First-principles data

Task: estimate the PBE+U result for tetragonal KNa2Fe2F7 in I4/mmm.
Answer: volume 14.5 Å^3/atom

Task: estimate the GFN1-xTB (tight binding) result for fcc Ir (at 10 gigapascals).
Answer: volume 14.6 Å^3/atom
Experimentally, Ir (Fm-3m) at ambient pressure has a volume of 14.15 Å³/atom (diffraction).

Task: estimate the DFT-PBE result for tetragonal NaBiSn2O6 in P4mm.
Answer: volume 14.9 Å^3/atom

Task: estimate the DFT-r2SCAN result for tetragonal BaAl2HfO6 in P4/mmm (at 2.5 gigapascals).
Answer: volume 10.3 Å^3/atom

Task: estimate the MACE-MPA-0 (machine-learned potential) result for monoclinic In2Ga2SbBi3 in Pm.
Answer: volume 29.8 Å^3/atom

Q: What does DFT-PBEsol give for tetragonal Zr2GeSiO8 in I-4?
A: The volume is 10.1 Å^3/atom.

Q: What does SevenNet-0 (machine-learned potential) give for SnGe2S3 in I4/mmm?
A: The volume is 22.5 Å^3/atom.

Q: What does DFT-PBE give for TaNbN2 in P-6m2?
A: The volume is 11.0 Å^3/atom.

Task: estimate the rev-vdW-DF2 result for zincblende GaN in F-43m.
Answer: volume 11.8 Å^3/atom
When GaN (P63mc) is measured, the volume is 11.52 Å³/atom (diffraction).

Q: What does MACE-MPA-0+D3(BJ) (machine-learned potential) give for orthorhombic Bi2O2ICl in Pmn21?
A: The volume is 22.4 Å^3/atom.

Q: What does DFT-PBEsol give for trigonal In2GaSe3 in P-3m1?
A: The volume is 23.0 Å^3/atom.

Task: estimate the DFT-r2SCAN result for YTiO3 in Pm-3m.
Answer: volume 11.5 Å^3/atom
In the lab, YTiO3 (Pnma) shows a volume of 11.55 Å³/atom (293 K, diffraction).

Q: What does PBE+D3(BJ) give for orthorhombic ZnIn2Se4 in Aem2?
A: The volume is 27.0 Å^3/atom.
When ZnIn2Se4 (I-4) is measured, the volume is 26.60 Å³/atom (diffraction).

Q: What does SevenNet-l3i5 (machine-learned potential) give for orthorhombic GeSiCSn in Pmn21?
A: The volume is 17.3 Å^3/atom.

Task: estimate the DFT-PBEsol result for hexagonal Cs3AuSe in P63/mmc.
Answer: volume 52.5 Å^3/atom

Q: What does revPBE give for wurtzite InSb in P63mc (+3.6% axial strain in the [11-20] direction)?
A: The volume is 38.4 Å^3/atom.
When unstrained InSb (F-43m) is measured, the volume is 33.85 Å³/atom (diffraction).

Task: estimate the SevenNet-0+D3(BJ) (machine-learned potential) result for hexagonal InAlO3 in P63/mmc.
Answer: volume 11.1 Å^3/atom

Q: What does GFN1-xTB (tight binding) give for monoclinic Ga5InP4As2 in Cm?
A: The volume is 23.2 Å^3/atom.

Q: What does SevenNet-l3i5 (machine-learned potential) give for monoclinic Os2P2NCl in Pc (-0.75% axial strain in the [010] direction)?
A: The volume is 14.4 Å^3/atom.

Task: estimate the DFT-r2SCAN result for trigonal Hf4Ti2CN5 in P-3m1.
Answer: volume 11.1 Å^3/atom

Task: estimate the PBE+D3(BJ) result for In3P2Sb in I-4m2 (at 4.5 GPa).
Answer: volume 26.5 Å^3/atom

Task: estimate the DFT-r2SCAN result for monoclinic ordered Si2.5Ge0.5N4 in Pm ((001) in-plane biaxial strain of +1.5%).
Answer: volume 10.9 Å^3/atom

Q: What does DFT (LDA) give for rhombohedral Ti2NbTa2C5 in R3m (-3% axial strain in the [1-100] direction)?
A: The volume is 10.2 Å^3/atom.

Task: estimate the DFT-PBEsol result for KLaTi2O6 in I-42m.
Answer: volume 11.7 Å^3/atom

Task: estimate the DFT-r2SCAN result for rhombohedral CoNiTi2O6 in R3 (remark: not the ground state).
Answer: volume 10.1 Å^3/atom

Q: What does PET-OMat-S (machine-learned potential) give for trigonal Si3CSn2 in P3m1 ((0001) in-plane biaxial strain of +4.5%)?
A: The volume is 22.8 Å^3/atom.

Task: estimate the DFT-r2SCAN result for α-V2O5.
Answer: volume 12.5 Å^3/atom
Experimentally, it has a volume of 12.80 Å³/atom (292 K, diffraction).

Task: estimate the DFT-PBEsol result for monoclinic Sc5AlIn2N8 in P2 ((001) in-plane biaxial strain of -1.5%).
Answer: volume 11.0 Å^3/atom

Q: What does PET-OMAD-S+D3(BJ) (machine-learned potential) give for InBr3 in P21/c?
A: The volume is 30.8 Å^3/atom.
Experiment gives InBr3 (C2/m) a volume of 30.33 Å³/atom (diffraction).

Task: estimate the DFT-PBEsol result for hexagonal CrP in P63/mmc.
Answer: volume 15.1 Å^3/atom
Experiment gives CrP (Pnma) a volume of 12.47 Å³/atom (diffraction).

Task: estimate the DFT (LDA) result for LiFeP in P4/nmm (+1.5% uniaxial strain along [001]).
Answer: volume 12.7 Å^3/atom

Q: What does PET-OMat-S (machine-learned potential) give for trigonal Ga3ScAl2N6 in P31m?
A: The volume is 11.8 Å^3/atom.